First-principles data

Calculations on TiZr2S3H3I3 (Cm, no. 8) with DD-r2SCANH yield a calculated energy band gap of 1.99 eV.

Calculations on MoWO4 (Cmmm, no. 65) with DFT-PBEsol yield a mean atomic volume of 10.9 Å³/atom.

With rVV10, we obtain for Pb2CdO2ICl (Cm) an electron band mass of 0.55 m_0.

Calculations on SnIrCoTi (I-4m2, no. 119) with DFT-PBEsol (remark: doubtful: the average over energy may be far from the value at the Fermi level itself, and can even change the other way) yield an electronic DOS in a window of about ±0.2 eV centered on the Fermi energy of 0.689 states/eV per atom and an avg. Fermi velocity vF of 1.802 10⁵ m/s.

With optPBE-vdW, we obtain for Be2Si2N3Sb (C2, no. 5) (remark: doubtful) an electron band mass of 0.73 m_0.

Calculations on AlCr2Mo (Fm-3m, no. 225) with MS2 (remark: doubtful) yield an electronic DOS in a window of about ±0.2 eV centered on the Fermi energy of 0.165 states/eV per atom, an avg. Fermi velocity vF of 2.834 10⁵ m/s, a spin polarization near EF of -90.62 % and a largest atomic spin magnetic moment of 1.853 Bohr magnetons.

With HSEsol, we obtain for GaAlNP (Pmc21) (at 6 GPa) a calculated smallest direct gap of 1.225 eV.

Calculations on InSnSb2 (R-3m) with AM05 yield a softest optical mode frequency at q = 0 (negative if unstable) of 86.47 1/cm.

Calculations on CaKCsBrI3 (Imm2, no. 44) (in the CsRbCaBrI3 lattice) with DFT-HSE06 yield a softest optical mode frequency at q = 0 (negative if unstable) of -41.93 1/cm.

Calculations on Ga3AlAu4Mg4 (P-43m, no. 215) with DFT-HSE06 yield a calculated energy band gap of 0.00 eV.

Calculations on Al2CuAg (I4/mmm, no. 139) with DFT-PBEsol yield a compression modulus of 112 GPa.

Calculations on CdZnLa2Cs2S6 (Amm2, no. 38) with DFT-PBEsol yield an electron band mass of 0.36 m_0.

With GAM, we obtain for GaCuPdMg (F-43m, no. 216) an electronic DOS in a window of about ±0.2 eV centered on the Fermi energy of 0.308 states/eV per atom, an avg. Fermi velocity vF of 10.85 10⁵ m/s, a GH of 47.63 GPa, a Young's modulus (Voigt–Reuss–Hill average) of 122.6 GPa, a stiffness matrix element C11 of 122.7 GPa and a stiffness matrix element C12 of 82.47 GPa.

Calculations on PbAg4SiS6 (Cm, no. 8) with MN15 yield a calculated energy band gap of 2.26 eV.

With vdW-DF2, we obtain for Mg2SeTe (P4/mmm) (remark: without LO-TO splitting) a maximum zone-center phonon frequency (no LO-TO splitting) of 226 1/cm.

With rMS-RPBEl, we obtain for Sc3SeTe2 (Immm, no. 71) an E_form of -1.26 eV atom⁻¹.

With DFT-PBEsol, we obtain for Be2NaRbP2 (P4mm, no. 99) a mean atomic volume of 19.4 Å³/atom.

With DFT-PBEsol, we obtain for TaTi5 (P-1, no. 2) an elastic Debye temperature θD of 308.3 K.

Calculations on GaRu5 (Cmmm, no. 65) with N12 yield an E_form of 0.01 eV atom⁻¹.

Calculations on NaCl-type cadmium(II) selenide (ε_biax = +1% in the (001) plane) with optB88-vdW yield an electronic DOS in a window of about ±0.2 eV centered on the Fermi energy of 0.351 states/eV per atom, an avg. Fermi velocity vF of 3.827 10⁵ m/s, an E(ε) − E(0) of 1.564 meV per atom and a mean in-plane stress (negative in compression) of 1.118 GPa.

With r2SCAN+rVV10, we obtain for InAlRaTe4 (I222, no. 23) (+2.4% uniaxial deformation along [100]) a mean atomic volume of 38.1 Å³/atom.

With DFT-r2SCAN, we obtain for GaAl3P3Sb (Pmm2) (on the lattice of GaAl3P3As) an average nearest-neighbor distance of 2.368 Å and an average of the 4 shortest interatomic distances from the Sb site of 2.544 Å.

With DFT (LDA), we obtain for vanadium(IV) sulfide (Pa-3, no. 205) (in the MnS2 lattice) a magnetic moment of 0.86 μB/atom.

With DFT-HSE06, we obtain for Sn3Ge3C2 (R3m, no. 160) a mean atomic volume of 19.0 Å³/atom.

Calculations on magnesium telluride (R3m, no. 160) with mBEEF yield a mean atomic volume of 33.7 Å³/atom. In experiments on MgTe (P63mc), the volume is 33.00 Å³/atom (diffraction).

With DFT-HSE06, we obtain for Al2Ru3Ta (Cmmm, no. 65) a softest optical mode frequency at q = 0 (negative if unstable) of 121.8 1/cm.

Calculations on SnBe2GeP4 (I-4, no. 82) (ε_biax = -1.5% in the (001) plane) with DFT-HSE06 yield a mean atomic volume of 18.2 Å³/atom.

With DFT-r2SCAN, we obtain for Zn2CdSeTe2 (I-4m2, no. 119) a hole conductivity effective mass (directional harmonic mean) of 0.231 m_0.

With HISS, we obtain for Al6ZnSr2 (C2/m, no. 12) a mean atomic volume of 21.7 Å³/atom.

With PET-MAD-S 1.6 (machine-learned potential), we obtain for zinc fluorozirconate (R-3, no. 148) an E_form of -3.51 eV atom⁻¹.

With SevenNet-l3i5 (machine-learned potential), we obtain for CuZrHf4 (P4/mmm, no. 123) an E_form of -0.06 eV atom⁻¹.

With MACE-MPA-0+D3(BJ) (machine-learned potential), we obtain for Zn2AgCuRb2Se4 (C2/m, no. 12) (-1.6% uniaxial deformation along [100]) an E(ε) − E(0) of 0.737 meV per atom and a uniaxial tensile stress (negative in compression) of -0.560 GPa.